According to r2SCAN meta-GGA, K$_{3}$Nb$_{3}$O$_{6}$(BO$_{3}$)$_{2}$ in #157 has a density of 3.82 g/cm³, an energy above competing phases of -12 meV/atom and a cohesive energy of 6.16 eV/atom.
According to r2SCAN meta-GGA, VMo$_{4}$AlB$_{2}$ in #140 has a formation energy of -0.4 eV per atom.
At the HSE06 hybrid DFT level, BaCa(CO$_{3}$)$_{2}$ in #155 shows a volume of 14 Å³ per atom. As measured, BaCa(CO3)2 (P21) has a volume of 13.45 Å³/atom (diffraction).
At the r2SCAN+U+rVV10 level, TlNiO$_{3}$ in #146 shows a magnetic moment of 0.2 μB per atom.
According to r2SCAN meta-GGA, LiNi2AlO6 in C2/m has a volume of 10 Å³ per atom.
According to DD-RSH-CAM with spin-orbit coupling, RbBa2Br5 in P21/c has a theoretical excess of the least direct gap over the band gap by DD-RSH-CAM of 0.00 eV.
At the LDA against the same mixture level, MnNiSn in #216 (compare: mixture) shows an energy in LDA above the mixture of its competing phases of 120 meV per atom.
At the r2SCAN+rVV10 level, Cs2PbSn in Pmmn shows a theoretical band gap of 1.2 eV.
At the GGA-PBE level, Ce$_{2}$Pd$_{6}$Cu$_{11}$ in #166 shows a formation energy of -0.3 eV per atom.
According to r2SCAN+rVV10, Na$_{4}$TlF$_{5}$ in #166 has a volume of 13 Å³ per atom.
At the HSEsol level, KNaSnSb$_{2}$ in #119 shows a volume of 32 Å³ per atom.
According to r2SCAN meta-GGA, Ra$_{2}$OSe in #129 has a formation energy of -2.4 eV per atom.
According to r2SCAN meta-GGA, Ra$_{2}$YInO$_{5}$ in #46 has a formation energy of -2.8 eV per atom.
At the HSE06 hybrid DFT level, BaSeO$_{3}$ in #11 shows a theoretical band gap of 5.3 eV.
At the r2SCAN with independent particles and HSE06's gap, where absorption reaches 1 per μm level, LaZnNTe in #33 (gap: HSE06, wavelength: 589, thickness: 500) (remark: by direct transitions alone, 0.35 eV above the indirect gap) shows a photon energy at which absorption reaches 1 per μm of 2.38 eV.
According to r2SCAN meta-GGA, LiMnNiSi in #216 has a magnetic moment of 1.0 μB per atom.
According to r2SCAN+rVV10, Na3TeF7 in Cm has a magnetic moment of 0.0 μB per atom.
At the r2SCAN meta-GGA level, Al$_{3}$SiO$_{6}$F in #160 shows a formation energy of -3.1 eV per atom.
At the r2SCAN meta-GGA level, cubic Gd₃PbN in Pm3̄m shows a formation energy of -1.1 eV per atom.
At the r2SCAN+U level, MnFeP$_{2}$O$_{7}$ in #7 shows a formation energy of -2.3 eV per atom.
According to r2SCAN meta-GGA, YFe$_{4}$Al$_{8}$ in #139 has a formation energy of -0.4 eV per atom.
At the HSE06 hybrid DFT level, Cs$_{2}$KTiF$_{6}$ in #139 shows a magnetic moment of 0.1 μB per atom.
At the r2SCAN meta-GGA level, EuTaW$_{4}$B$_{4}$ in #83 shows a formation energy of 0.0 eV per atom.
At the HSE06 hybrid DFT level, CsCl-type MgTe shows a magnetic moment of 0.0 μB per atom.